* CaMnO3 (Pnma), (120) surface: r2SCAN+U+rVV10 surface formation energy 1.76 J m⁻²
* Ba2Cu3Sn5 (Ibam): r²SCAN width of the energy window where the principal components of Re ε differ in sign 0.00 eV, CIELAB chroma C*ab 2, L* 79, colour coordinate a* -2, b* color value (+ yellow, − blue) 1, lowest principal plasma energy 3.12 eV
* Sr₂LiGe₃ (Fmmm): r2SCAN+rVV10 formation energy -0.66 eV/atom
* BeGeAs2 (I-42d), bands: hse06, direction: fastest, kelvin: 600, field: 100, length: 50, height: 1.0, alpha: 1.01, screening: 0.0096: ensemble Monte Carlo (on r2SCAN's valleys corrected by HSE06, with an input set by hand) (remark: with an input chosen by hand) longitudinal electron mobility (∥ E, Monte Carlo, 600 K) 190 cm2/V·s
* Sn₂CaO₃ (Pnma): r²SCAN calculated Kane energy EP of the lowest direct interband transition 0.04 eV
* ZrTe₂O₈ (C2/c): r²SCAN mass density 5.71 g/cm^3, energy relative to competing phases 59 meV atom⁻¹, E_coh 4.66 eV/atom
* Mo₂SnO₈ (P2/c): HSE06 formation energy -1.76 eV/atom
* Mg₃CuO₄ (I4/mmm): HSE06 calculated band gap 0.77 eV
* RhZr₃O(130) surface (Cmcm): r2SCAN+rVV10 surface formation energy 1.93 J m⁻²
* TiLiRbF₆ (P312): r²SCAN volume 15.9 Å³ per atom
* TaMg₂N₃ (Cmc2₁): r2SCAN+rVV10 modulus of rigidity (G) 55 GPa, elastic modulus (E) 145 GPa
* SrMnSe₂O₆ (P2₁/c): r2SCAN+U volume 15.9 Å³ per atom [lab value: volume = 15.74 Å³/atom (298 K, diffraction)]
* BiScSe2 (R-3m): G0W0@r2SCAN G0W0 electron lifetime at 2 eV 17.2 fs, G0W0 electron inelastic mean free path at 2 eV 6.7 nm, G0W0 electron inelastic mean free path at 5 eV 1.7 nm, quasihole lifetime at 2 eV from one-shot GW 17.2 fs, hot-hole inelastic mean free path λh at 2 eV from one-shot GW 5.8 nm
* GaAuTeS (Cc): r2SCAN+rVV10 mass density 7.04 g/cm^3, energy relative to competing phases 98 meV atom⁻¹, E_coh 3.46 eV/atom
* B2 CdCa: r2SCAN+rVV10 intraband plasma frequency for a-axis polarisation 6.63 eV, intraband plasma frequency for b-axis polarisation 6.63 eV, c-axis plasma frequency 6.63 eV, largest principal plasma frequency 6.63 eV
* OsBi₁₂O₂₀ (I23): r²SCAN formation energy -1.21 eV/atom
* CuLiO (I4/mmm): HSE06 with independent particles electronic dielectric constant ε∞ (HSE06, IPA) 4.42, optical absorption coefficient at 193 nm (HSE06 bands) 62.27 per μm
* Cd2Ru2O7 (Fd-3m): r²SCAN formation energy -1.21 eV/atom
* Mg₃Ge₂O₉H₄ (P31m): r²SCAN formation energy -2.02 eV/atom
* Ga2Sn2S5 (Pna21): r²SCAN volume 24.2 Å³ per atom [lab value: volume = 23.33 Å³/atom (diffraction)]
* Ti₄N₅ (I4/m): linear response in PBEsol electron-phonon coupling strength 0.59
* Zn₃SeS₂ (Cc): r2SCAN with the gap of HSE06, with independent particles max. principal RI (λ = 532 nm) 2.49
* Mg2Cd3Se5 (Cmc21): G0W0 with the Wannier-Mott model (from r2SCAN) (remark: with the binding by the Wannier-Mott model) calculated optical energy gap from BSE on top of G0W0 2.66 eV, lowest G₀W₀-BSE excitation energy at Q = 0 2.66 eV
* Mn₂SrBaO₆(112̄0) surface (P6₃/mmc): r2SCAN+U surface formation energy 1.20 J m⁻²
* Al₅Co₆Fe(110) surface (Cmmm): r²SCAN surface formation energy 2.61 J m⁻²
* Fe5Co (Cmmm), (010) surface: r²SCAN workfunction 4.87 eV
* Cu₂Sr₄O₇ (Cmmm): r2SCAN+rVV10 with the gap of HSE06, with independent particles Im(ñ) of the film at 633 nm 0.00, film RI at 633 nm 2.14
* FeCs₄O₃ (P1̄): Boltzmann equation in r2SCAN+U mean relative phonon linewidth at 300 K (BTE, r2SCAN+U) 8.69 %
* α-gallium sesquioxide, wavelength: 589: HSE06 with independent particles optical absorption coefficient at 589 nm (HSE06 bands) 0 per μm, electronic dielectric constant ε∞ (HSE06, IPA) 3.56, HSE06 Abbe number 51.6 [lab value: electronic permittivity = 3.69 (α, corundum)]
* melilite CoSr₂Si₂O₇: r2SCAN+U, for one domain at 0 K magnitude of d33 along [001] 0.0 pC/N
* Y₂Te₅ (Cmcm): HSE06+D3 relative contribution of four-phonon processes to the scattering of heat-carrying modes at 300 K, from the Boltzmann transport equation with HSE06 7.9 %, phonon mean free path at 50% cumulative lattice thermal conductivity at 300 K (BTE, HSE06) 12.0 nm
* PdNi₃Si₄(011) surface (P2₁/m), no spin: r²SCAN workfunction 4.71 eV